Computed values

ZrO$_2$ (polar orthorhombic Pca2₁) doped with Ba on 6.25% of the cation sublattice and charge-balanced by vacancies on 3.12% of O sites, (111) epitaxial film, -2% biaxial strain, alloy modeled by one Zr$_{30}$Ba$_2$O$_{62}$ SQS; DFT-LDA (remark: not checked against measurements); unit-cell edge length a 5.218 angstrom; b-axis lattice parameter 4.970 angstrom; c-axis length 5.048 angstrom
AuCu3-type Pd$_3$Mg; RPBE; lattice parameter along the a axis 4.0096 angstrom
hexagonal Sn$_3$GaZr$_5$ [#193]; r2SCAN meta-GGA; lattice parameter along the a axis 8.698 angstrom; unit cell dimension c 5.892 angstrom; vs measured: a = 8.66, c = 5.879 Å (diffraction)
ZrO$_2$ (polar orthorhombic Pca2₁) doped with Y on 6.25% of the cation sublattice and charge-balanced by vacancies on 1.56% of O sites, (001) epitaxial film, +2% biaxial strain, alloy modeled by one Zr$_{30}$Y$_2$O$_{63}$ SQS; DFT (PBEsol) (remark: not checked against measurements); unit-cell edge length a 5.371 angstrom; b-axis lattice parameter 5.167 angstrom; c-axis length 5.037 angstrom
layered hexagonal (held flat) GaN with Ca on 16.7% of the cation sites and Zr on 16.7% of the cation sites, stress-free, one quasi-random Ga32Ca8Zr8N48 cell; DFT (PBEsol) (remark: not checked against measurements); unit-cell edge length a 3.504 angstrom; c-axis length 4.672 angstrom
HfO$_2$ (polar orthorhombic Pca2₁) doped with Fe on 6.25% of the cation sublattice and charge-balanced by vacancies on 1.56% of O sites, no applied stress, one SQS realization with cell contents Hf$_{30}$Fe$_2$O$_{63}$; r²SCAN+rVV10 (remark: not checked against measurements); unit-cell edge length a 5.221 angstrom; b-axis lattice parameter 5.010 angstrom; c-axis length 5.048 angstrom
wurtzite AlN with Mg on 25% of the cation sites and W on 8.33% of the cation sites, stress-free, one quasi-random Al32Mg12W4N48 cell; r2SCAN meta-GGA (remark: not checked against measurements); unit-cell edge length a 3.210 angstrom; c-axis length 5.051 angstrom
anatase (TiO$_2$)_8 containing 2 substitutional Sn at Ti positions, single SQS, zero stress, space group C2/m, ideal anatase axes with a ≤ b; r²SCAN+rVV10 (remark: not checked against measurements); unit-cell edge length a 3.806 angstrom; unit cell parameter b 3.825 angstrom; cell length c 9.826 angstrom; V$_{cell}$/Z 35.76 Å³
rock-salt HfN; RPBE; lattice parameter along the a axis 4.5746 angstrom; vs measured: a = 4.52 Å (experimental value quoted from Structure Reports)
lithium- and titanium-codoped wurtzite GaN, with 4.17% and 8.33% of cation sites occupied, respectively, no applied stress, one SQS realization with cell contents Ga$_{42}$Ti$_4$Li$_2$N$_{48}$; r²SCAN+rVV10 (remark: not checked against measurements); unit-cell edge length a 3.189 angstrom; c-axis length 5.171 angstrom
rs-AlN with 16.7 cation% Dy, no applied stress, one SQS realization with cell contents Al$_{40}$Dy$_8$N$_{48}$; DFT (PBEsol) (remark: not checked against measurements); unit-cell edge length a 4.239 angstrom
magnesium- and titanium-codoped wurtzite GaN, with 4.17% and 4.17% of cation sites occupied, respectively, no applied stress, one SQS realization with cell contents Ga$_{44}$Mg$_2$Ti$_2$N$_{48}$; DFT (PBEsol) (remark: not checked against measurements); unit-cell edge length a 3.194 angstrom; c-axis length 5.187 angstrom